{"compound": "orthorhombic CdHg3ZnSe5", "space_group": "Imm2, no. 44", "system": "external pressure of 2 GPa", "method": "r²SCAN", "a-axis length [angstrom]": 4.224, "unit-cell edge length b [angstrom]": 4.224, "unit-cell parameter c [angstrom]": 30.23, "mass density [g/cm^3]": 7.231, "average nearest-neighbor distance [angstrom]": 2.578, "minimum first-shell coordination distance d_min of Cd [angstrom]": 2.617}
{"compound": "ScInN2", "space_group": "I41/amd", "system": "-0.75% biaxial strain in the (001) plane", "method": "r²SCAN", "a-axis length [angstrom]": 4.570, "unit-cell parameter c [angstrom]": 9.196, "mass density [g/cm^3]": 6.495, "average nearest-neighbor distance [angstrom]": 2.253, "minimum first-shell coordination distance d_min of Sc [angstrom]": 2.242, "distance from scandium to the furthest atom in its first coordination sphere [angstrom]": 2.286}
{"compound": "orthorhombic ordered In0.8Al0.2N", "space_group": "Imm2, no. 44", "system": "ε_[010] = +1.2%, uniaxial", "method": "r²SCAN", "a-axis length [angstrom]": 3.432, "unit-cell edge length b [angstrom]": 17.51, "unit-cell parameter c [angstrom]": 4.818, "mass density [g/cm^3]": 6.380, "average nearest-neighbor distance [angstrom]": 2.056, "minimum first-shell coordination distance d_min of Al [angstrom]": 1.899}
{"compound": "antiperovskite Ca3NBi", "space_group": "Pm-3m", "method": "r²SCAN", "a-axis length [angstrom]": 4.895, "mass density [g/cm^3]": 4.860, "average nearest-neighbor distance [angstrom]": 2.650, "average distance d_avg from Ca to the 2 nearest atoms [angstrom]": 2.447, "experiment": "a = 4.888 Å (powder X-ray diffraction)"}
{"compound": "tetragonal KLiSe", "space_group": "P4/nmm, no. 129", "method": "GGA-PBEsol", "a-axis length [angstrom]": 4.458, "unit-cell parameter c [angstrom]": 7.187, "mass density [g/cm^3]": 2.907, "average nearest-neighbor distance [angstrom]": 2.851, "experiment": "a = 4.517, c = 7.241 Å (Guinier X-ray powder diffraction)"}
{"compound": "CsAgAu2Se2", "space_group": "C2/m", "method": "r²SCAN", "a-axis length [angstrom]": 10.17, "unit-cell edge length b [angstrom]": 6.498, "unit-cell parameter c [angstrom]": 5.876, "mass density [g/cm^3]": 6.806, "average nearest-neighbor distance [angstrom]": 2.668, "angle between the a and c axes of the conventional cell [deg]": 95.11}
{"compound": "tetragonal BaCuZnAs2", "space_group": "I-4m2, no. 119", "method": "r²SCAN", "a-axis length [angstrom]": 4.120, "unit-cell parameter c [angstrom]": 12.88, "mass density [g/cm^3]": 6.319, "average nearest-neighbor distance [angstrom]": 2.689}
{"compound": "monoclinic ScInS3", "space_group": "P21/m, no. 11", "method": "HSE06+D3", "a-axis length [angstrom]": 6.475, "unit-cell edge length b [angstrom]": 3.847, "unit-cell parameter c [angstrom]": 10.04, "mass density [g/cm^3]": 3.438, "average nearest-neighbor distance [angstrom]": 2.462, "angle between the a and c axes of the conventional cell [deg]": 98.82}
{"compound": "rhombohedral In5Ga2Sb3As4", "space_group": "R3m, no. 160", "method": "r²SCAN", "a-axis length [angstrom]": 4.372, "unit-cell parameter c [angstrom]": 75.15, "mass density [g/cm^3]": 5.519, "average nearest-neighbor distance [angstrom]": 2.634, "minimum first-shell coordination distance d_min of In [angstrom]": 2.635, "distance from indium to the furthest atom in its first coordination sphere [angstrom]": 2.828}
{"compound": "rhombohedral NaAgYInI6", "space_group": "R3, no. 146", "system": "(0001)-plane biaxial strain: +2%", "method": "HSE06", "a-axis length [angstrom]": 8.081, "unit-cell parameter c [angstrom]": 21.95, "mass density [g/cm^3]": 4.399, "average nearest-neighbor distance [angstrom]": 3.110, "minimum first-shell coordination distance d_min of I [angstrom]": 3.045, "distance from iodine to the furthest atom in its first coordination sphere [angstrom]": 3.558}
{"compound": "orthorhombic V2MoO8", "space_group": "Cmm2, no. 35", "system": "ε_[100] = -1%, uniaxial", "method": "r²SCAN", "a-axis length [angstrom]": 3.605, "unit-cell edge length b [angstrom]": 19.20, "mass density [g/cm^3]": 3.743, "average nearest-neighbor distance [angstrom]": 1.716, "minimum first-shell coordination distance d_min of Mo [angstrom]": 1.689, "distance from molybdenum to the furthest atom in its first coordination sphere [angstrom]": 1.902, "experiment": "V2MoO8 (Cmm2): a = 3.62, b = 19.4, c = 4.13 Å (diffraction, on the paper's own axes)"}
{"compound": "rutile-type tungsten dioxide", "method": "r²SCAN", "a-axis length [angstrom]": 4.967, "unit-cell parameter c [angstrom]": 2.672, "mass density [g/cm^3]": 10.87, "average nearest-neighbor distance [angstrom]": 1.965, "average distance d_avg from W to the 6 nearest atoms [angstrom]": 2.018, "experiment": "WO2 (monoclinic, P21/c): density = 10.82 g/cm³ (X-ray density)"}
{"compound": "rhombohedral HfNbC2", "space_group": "R-3m, no. 166", "system": "(11-20)-plane biaxial strain: +3%", "method": "r²SCAN", "a-axis length [angstrom]": 3.279, "unit-cell parameter c [angstrom]": 16.29, "mass density [g/cm^3]": 9.929, "average nearest-neighbor distance [angstrom]": 2.284, "minimum first-shell coordination distance d_min of C [angstrom]": 2.272, "distance from carbon to the furthest atom in its first coordination sphere [angstrom]": 2.365}
{"compound": "tetragonal InGa2AlP4", "space_group": "P-4m2, no. 115", "system": "(001)-plane biaxial strain: +0.5%", "method": "r²SCAN", "a-axis length [angstrom]": 3.951, "unit-cell parameter c [angstrom]": 11.12, "mass density [g/cm^3]": 3.875, "average nearest-neighbor distance [angstrom]": 2.397, "minimum first-shell coordination distance d_min of P [angstrom]": 2.377, "distance from phosphorus to the furthest atom in its first coordination sphere [angstrom]": 2.522}
{"compound": "Ba2CaNbO6", "space_group": "C2/m", "system": "-4.5% uniaxial strain along [100]", "method": "r²SCAN", "a-axis length [angstrom]": 9.934, "unit-cell edge length b [angstrom]": 6.040, "unit-cell parameter c [angstrom]": 5.999, "mass density [g/cm^3]": 5.551, "average nearest-neighbor distance [angstrom]": 2.158, "minimum first-shell coordination distance d_min of Nb [angstrom]": 1.971}
{"compound": "CaYPt2", "space_group": "P4/mmm", "system": "-1.5% uniaxial strain along [001]", "method": "r²SCAN", "a-axis length [angstrom]": 3.498, "unit-cell parameter c [angstrom]": 6.866, "mass density [g/cm^3]": 10.26, "average nearest-neighbor distance [angstrom]": 2.980, "minimum first-shell coordination distance d_min of Pt [angstrom]": 2.947, "distance from platinum to the furthest atom in its first coordination sphere [angstrom]": 3.659}
{"compound": "monoclinic SrGe2Br6", "space_group": "C2/m, no. 12", "method": "r²SCAN+rVV10", "a-axis length [angstrom]": 17.20, "unit-cell edge length b [angstrom]": 4.174, "unit-cell parameter c [angstrom]": 8.030, "mass density [g/cm^3]": 4.146, "average nearest-neighbor distance [angstrom]": 2.822, "angle between the a and c axes of the conventional cell [deg]": 98.24}
{"compound": "orthorhombic Ba5P4", "space_group": "Cmce, no. 64", "system": "(001)-plane biaxial strain: +1.5%", "method": "r²SCAN", "a-axis length [angstrom]": 16.88, "unit-cell edge length b [angstrom]": 8.522, "unit-cell parameter c [angstrom]": 8.409, "mass density [g/cm^3]": 4.452, "average nearest-neighbor distance [angstrom]": 3.043, "minimum first-shell coordination distance d_min of Ba [angstrom]": 3.248, "experiment": "Ba5P4 (Cmce): a = 16.521, b = 8.342, c = 8.422 Å (on the paper's own axes)"}
{"compound": "tetragonal Ba4Hf3PbO12", "space_group": "P4/mmm, no. 123", "method": "r²SCAN", "a-axis length [angstrom]": 4.203, "unit-cell parameter c [angstrom]": 16.81, "mass density [g/cm^3]": 8.300, "average nearest-neighbor distance [angstrom]": 2.264}
{"compound": "trigonal Mg2HgZn5Se8", "space_group": "P3m1, no. 156", "method": "HSE06", "a-axis length [angstrom]": 4.110, "unit-cell parameter c [angstrom]": 27.02, "mass density [g/cm^3]": 5.075, "average nearest-neighbor distance [angstrom]": 2.499, "minimum first-shell coordination distance d_min of Hg [angstrom]": 2.626, "distance from mercury to the furthest atom in its first coordination sphere [angstrom]": 2.636}
{"compound": "cubic La3CoSn", "space_group": "Pm-3m, no. 221", "system": "(111)-plane biaxial strain: +1.6%", "method": "r²SCAN", "a-axis length [angstrom]": 5.324, "mass density [g/cm^3]": 6.544, "average nearest-neighbor distance [angstrom]": 2.876, "minimum first-shell coordination distance d_min of La [angstrom]": 2.662, "distance from lanthanum to the furthest atom in its first coordination sphere [angstrom]": 2.662, "out-of-plane strain normal to (111) [%]": -0.948}
{"compound": "rhombohedral ordered SnSe0.75Te0.25", "space_group": "R-3m, no. 166", "system": "(0001)-plane biaxial strain: +1.5%", "method": "GGA-PBEsol", "a-axis length [angstrom]": 4.333, "unit-cell parameter c [angstrom]": 40.95, "mass density [g/cm^3]": 6.282, "average nearest-neighbor distance [angstrom]": 3.011, "minimum first-shell coordination distance d_min of Se [angstrom]": 2.993, "distance from selenium to the furthest atom in its first coordination sphere [angstrom]": 2.998}
{"compound": "tetragonal La2O2Se (lanthanum oxyselenide)", "space_group": "I4/mmm, no. 139", "system": "(001)-plane biaxial strain: +0.5%", "method": "r²SCAN", "a-axis length [angstrom]": 4.040, "unit-cell parameter c [angstrom]": 12.72, "mass density [g/cm^3]": 6.218, "average nearest-neighbor distance [angstrom]": 2.585, "minimum first-shell coordination distance d_min of Se [angstrom]": 3.458, "distance from selenium to the furthest atom in its first coordination sphere [angstrom]": 4.413}
{"compound": "trigonal MgCdZnO3", "space_group": "P-3m1, no. 164", "system": "ε_[0001] = -2%, uniaxial", "method": "r²SCAN", "a-axis length [angstrom]": 3.114, "unit-cell parameter c [angstrom]": 15.09, "mass density [g/cm^3]": 6.553, "average nearest-neighbor distance [angstrom]": 2.161, "minimum first-shell coordination distance d_min of Mg [angstrom]": 2.123, "distance from magnesium to the furthest atom in its first coordination sphere [angstrom]": 2.133}